Computed values

| Crystal | Symmetry | Case | Method | Remark | Result | lab value |
|---|---|---|---|---|---|---|
| TiZrCN | R3m | B substituting for C, 1 in 7 | PBEsol | - | near-Fermi-level density of states (DOS, window half-width ≈ 0.4 eV) 0.294 states/eV per atom | - |
| Be2CdZnTe2Se2 | Cm | - | PBEsol | - | electron effective mass 0.16 m_e | - |
| titanium monoboride(001) surface | Pnma, #62 | slab thickness = 6.7 Å | rev-vdW-DF2 | doubtful: it includes the strain energy of another functional's geometry | surface formation energy 3.4 J m⁻² | - |
| GaBAsSb(11-20) surface | R3m, #160 | slab thickness = 7.6 Å | LDA | - | mean NN distance 2.170 angstrom; slab thickness between the outermost nuclei 6.542 angstrom; minimum nearest-neighbour distance 1.993 angstrom | - |
| orthorhombic OsB2 | Pmmn | - | PET-MAD-S 1.6 (machine-learned potential) | - | cell volume per atom 9 A^3/atom | volume 9.18 Å³/atom (diffraction) |
| In2Ga4As5N | Cm, #8 | - | PET-OMat-S (machine-learned potential) | - | highest Gamma-point phonon wavenumber of the calculated cell 497.8 1/cm | - |
| tetragonal silicon disulfide(110) surface | - | slab thickness = 13.6 Å | PBE | - | E_vac − E_CBM 4.3 eV | - |
| Li4H3O3Br | P2_1/m, #11 | - | PBEsol | - | ΔE_f -1.7 eV atom⁻¹ | - |
| chalcopyrite copper indium diselenide(110) surface | - | slab thickness = 8.2 Å | r2SCAN | - | E_vac − E_CBM 4.3 eV | CuInSe2 (chalcopyrite, I-42d): electron affinity 4.58 eV (300 K) |
| B20 nickel monosilicide | - | neutral C(i) center, 32 atoms/cell | r2SCAN | - | near-Fermi-level density of states (DOS, window half-width ≈ 0.4 eV) 0.306 states/eV per atom | - |
| Zn5S2Se3 | I-4m2 | (100) surface, 4.0 Å film | PBE+D4 | - | ionization energy 5.8 eV | - |
| GeSiCSn | P3m1 | - | PBE | - | near-Fermi-level density of states (DOS, window half-width ≈ 0.2 eV) 0.063 states/eV per atom | - |